First-principles data

compound  symmetry  method  average volume per atom [A^3/atom]  lab value
Li2Hg3Cd6GeTe4Se8  P222  r²SCAN+rVV10  29  -
LiMg2CoAs2  P-4m2  r²SCAN+rVV10  18  -
orthorhombic Co8PoO4(SO4)7  Cmm2  r²SCAN+U  12  -
hexagonal ZrBr2  P6_3/mmc  HSE06+D3  23  -
Cu2SeS  I-42d  r2SCAN  19  -
hexagonal MnO  P6_3/mmc  r²SCAN+U  13  MnO (Fm-3m): volume 10.99 Å³/atom (diffraction)
orthorhombic Ba3B2N4  P2_12_12_1  r2SCAN  19  volume 19.25 Å³/atom (diffraction)
rhombohedral Be6HgH12  R-3  r²SCAN+rVV10  10  -
MgTiMo(PO4)3  R3c  r²SCAN+U+rVV10  12  -
triclinic Lu3TaV7SiO24  P1  HSE06  11  -
rhombohedral NaSn2Sb2  R-3m  r2SCAN  31  -
A15 Ti3Ir  -  r2SCAN  16  volume 15.71 Å³/atom (diffraction)
trigonal Ti14Nb5O4N17  P3m1  r2SCAN  10  -
orthorhombic Sn3O2F2  Pnma  r²SCAN+rVV10  17  -
monoclinic K3Cu2Au11  C2/m  r2SCAN  21  -
NaAl3  P63/mmc  r2SCAN  20  -
orthorhombic Zr34Mo2O37  Amm2  r2SCAN  13  -
monoclinic AgSbO3  C2/m  r2SCAN  14  AgSbO3 (Fd-3m): volume 13.44 Å³/atom (298 K, diffraction)
NaLiCaZrF8  I-4  HSE06  12  -
TlBaBiWO6  R3  r2SCAN  16  -
hexagonal ScRe3Al6B2  P6/mmm  r2SCAN  14  -
tetragonal PaOTe  P4/nmm  r2SCAN  23  -
monoclinic W9Se6S11  C2/m  r²SCAN+rVV10  19  -
monoclinic Ti24Nb25Ge23  Pm  r2SCAN  17  -